{"compound": "TaMo3N4", "space_group": "P2/m", "system": "+1.5% uniaxial strain along [001]", "method": "PET-OMAD-S (machine-learned potential)", "average volume per atom [Å3/atom]": 10}
{"compound": "WZ GaAs", "system": "(0001) biaxial strain, ε = +1.2%", "method": "GFN1-xTB (tight binding)", "average volume per atom [Å3/atom]": 25, "experimental value": "unstrained GaAs (F-43m): volume = 22.59 Å³/atom (diffraction)"}
{"compound": "PbRu2SnO6", "space_group": "P4/mmm", "system": "at 2 GPa", "method": "DFT (PBEsol)", "average volume per atom [Å3/atom]": 12}
{"compound": "10H-ZnS", "system": "(0001) biaxial strain, ε = -1.6%", "method": "MACE-MPA-0 (machine-learned potential)", "average volume per atom [Å3/atom]": 20, "experimental value": "unstrained ZnS (10-layer polytype, P63mc): volume = 19.76 Å³/atom (diffraction)"}
{"compound": "NbAg", "space_group": "Pm-3m, No. 221", "method": "DFT (PBEsol)", "average volume per atom [Å3/atom]": 17}
{"compound": "KRbSeBr6", "space_group": "I-4m2, No. 119", "method": "DFT (PBE)", "average volume per atom [Å3/atom]": 35}
{"compound": "Ti2BiAlO6", "space_group": "P4/mmm", "system": "at 7.5 GPa", "method": "MACE-MPA-0 (machine-learned potential)", "average volume per atom [Å3/atom]": 12}
{"compound": "PtCu2Al", "space_group": "P2/m, No. 10", "method": "EAM (force field)", "remark": "doubtful: it relaxed to a cell whose proportions differ from the given one's by over 8%", "average volume per atom [Å3/atom]": 13}
{"compound": "Li4Ti2SiGeO10", "space_group": "P-4m2", "method": "MACE-MPA-0 (machine-learned potential)", "average volume per atom [Å3/atom]": 11}
{"compound": "ScRh3Co3P4", "space_group": "Pm, No. 6", "method": "DFT (PBEsol)", "average volume per atom [Å3/atom]": 12}
{"compound": "Tl4AgInH8", "space_group": "Cmmm, No. 65", "method": "DFT (PBE)", "average volume per atom [Å3/atom]": 19}
{"compound": "Mg2SiO4", "space_group": "P-3m1", "system": "-1% uniaxial strain along [0001]", "method": "MACE-MPA-0 (machine-learned potential)", "average volume per atom [Å3/atom]": 11, "experimental value": "unstrained Mg2SiO4 (Pnma): volume = 10.34 Å³/atom (diffraction)"}